Zr8C4O in P-4m2, tetragonal | r2SCAN | DOS near E_F (about ±0.4 eV) 0.476 states/eV per atom
HgPbZn2S3Se in Cm | HSE06 | crystal density 5.576 g/cm3 | mean nearest-neighbour (NN) spacing 2.441 Å | a-axis lattice constant 15.15 Å | unit-cell parameter b 4.034 Å | lattice constant c 8.174 Å | conventional unit-cell parameter β 121.7 deg
sulfur dioxide in Aea2, orthorhombic, under uniaxial strain of +1% in the [010] direction | rev-vdW-DF2 | volume per atom 17 A^3/atom; vs lab value: unstrained SO2 (Aea2): volume 18.45 Å³/atom (143 K, diffraction)
C6H20Cl2N2O10 in C2/c, monoclinic, 1.5 GPa | optPBE-vdW | calculated lowest direct band-gap energy E_dir 5.814 eV
TiZr3S4Se4 in P3m1, +0.5% uniaxial strain along [1-100] | r²SCAN+D3(BJ) | strain energy 0.196 meV atom⁻¹ | stress along the uniaxial loading direction (positive for tension) 0.616 GPa
Au2CdSiSe4 in Pmn21, orthorhombic | MACE-MPA-0+D3(BJ) (machine-learned potential) | volume per atom 25 A^3/atom
intermetallic YAg2Ga2 in I4/mmm, tetragonal, 2.5 GPa | r2SCAN | a-axis lattice constant 4.224 Å | lattice constant c 10.67 Å | crystal density 7.749 g/cm3 | mean nearest-neighbour (NN) spacing 2.622 Å | shortest center-to-vertex distance in the Ag coordination polyhedron 2.581 Å | longest Ag–neighbour distance in the first coordination sphere 2.581 Å
Mg3P2O8 in Cmce, orthorhombic, +2% (001) biaxial strain | PBEsol | strain energy 4.790 meV atom⁻¹ | average of the two in-plane principal stresses (tension taken as positive) 4.000 GPa
C10H14O4Pt in P-1, triclinic, -2.4% (001) biaxial strain | r²SCAN+D3(BJ) | volume per atom 9 A^3/atom; vs lab value: unstrained C10H14O4Pt (P-1): volume 9.54 Å³/atom (200 K, diffraction)
Ti3VSi2N2 in P-3m1 | PBEsol | volume per atom 12 A^3/atom
intermetallic Co3Ag6Sn2Bi in P3m1, trigonal | PBEsol (remark: doubtful) | magnetic moment 0.1 μB/atom
lanthanum iridium rhodium germanide La2Ir3RhGe4 in P-4m2, tetragonal, 5 GPa | vdW-DF-cx | DOS near E_F (about ±0.2 eV) 0.565 states/eV per atom